compound & space group & system & functional & remark & ΔE_f [eV/atom] & experiment \\
\hline
cubic RhBiS & P2_13 & - & r²SCAN & - & -0.49 & - \\
orthorhombic Ga5As3Se3 & Pmm2 & - & HSE & - & -0.57 & - \\
trigonal ZrHf2S6 & P-31m & - & r²SCAN+D3(BJ) & - & -1.89 & - \\
Ta3NbS8 & R3m & - & PET-OMat-S (machine-learned potential) & doubtful: it includes the strain energy of another functional's geometry & -1.04 & - \\
orthorhombic La6Ru6Zn2Cd & Immm & - & r²SCAN & - & -0.26 & - \\
ScAl2N3 & Cm & - & GGA-PBEsol & - & -1.52 & - \\
monoclinic SrAu2SnSe2S2 & C2 & - & r²SCAN & doubtful: it relaxed to a cell whose proportions differ from the given one's by over 8% & -0.80 & - \\
InGaS2 & Cm & - & PET-OMat-S+D3(BJ) (machine-learned potential) & doubtful: it relaxed to a cell whose proportions differ from the given one's by over 8% & -0.63 & - \\
SnNi2Se3 & P-3m1 & - & GAM & - & -0.01 & - \\
Y4Ag & I4/mmm & - & SevenNet-l3i5 (machine-learned potential) & - & -0.14 & - \\
MgY4Te5 & I4/m & - & DFT-LDA & doubtful: it includes the strain energy of another functional's geometry & -1.29 & - \\
Mg3ZnHf4N8 & C2 & - & GGA-PBEsol & doubtful: it relaxed to a cell whose proportions differ from the given one's by over 8% & -1.30 & - \\
tetragonal Mo4Cr & I4/m & - & r²SCAN & - & 0.11 & - \\
tetragonal Mn2Co4Au2N & I4/mmm & - & HSE & doubtful: it includes the strain energy of another functional's geometry & -0.05 & - \\
tetragonal Ba3Ca4 & I4/mmm & - & GGA-PBEsol & - & 0.02 & - \\
KCrOsO6 & P312 & - & r²SCAN & not the ground state & -1.58 & - \\
tetragonal TiRuAgAl & I-4m2 & - & PET-OMAD-S (machine-learned potential) & - & -0.31 & - \\
SrPtCuAs2 & P4/nmm & - & N12 & doubtful: it includes the strain energy of another functional's geometry & -0.61 & - \\
AgNCO & Cmcm & - & DFT-LDA & doubtful: it includes the strain energy of another functional's geometry & 0.26 & - \\
monoclinic Ti2Mo3 & C2/m & - & GGA-PBEsol & - & -0.09 & - \\
monoclinic MgAg2SiTe2S2 & C2 & - & r²SCAN+D4 & doubtful: it includes the strain energy of another functional's geometry & -0.54 & - \\
YLu3Ni16Cd4 & P-43m & - & r²SCAN & - & -0.34 & - \\
monoclinic PtVMoSe6 & Cm & atomically thin sheet, 1 ML & HSE & doubtful: it includes the strain energy of another functional's geometry & -0.57 & - \\
tetragonal La6Sn3N2 & I4/mmm & - & r²SCAN & - & -1.19 & - \\
TaPt2Si3 & Pmc21 & - & GGA-PBEsol & - & -0.69 & - \\
orthorhombic Ba3CaS4 & Cmmm & - & GGA-PBEsol & - & -2.11 & - \\
Sn3Ge3Se4Te2 & Cm & - & optB88-vdW & doubtful: it includes the strain energy of another functional's geometry & -0.31 & - \\
tetragonal CaMoO4 & I4_1/amd & - & HSE & - & -2.53 & CaMoO4 (I41/a): formation enthalpy = -1545 kJ/mol (298.15 K, solution calorimetry and solubility) \\
monoclinic CoNi3Cu6 & C2 & - & SevenNet-0 (machine-learned potential) & - & 0.04 & - \\
Na2CdSiSe4 & I-4 & - & GGA-PBEsol & - & -0.74 & - \\
Rb2KNaPb4Sb4 & Cm & - & PET-MAD-S 1.6+D3(BJ) (machine-learned potential) & - & -0.42 & - \\
monoclinic V5Pd7 & C2/m & - & optB88-vdW & doubtful: it includes the strain energy of another functional's geometry & -0.22 & - \\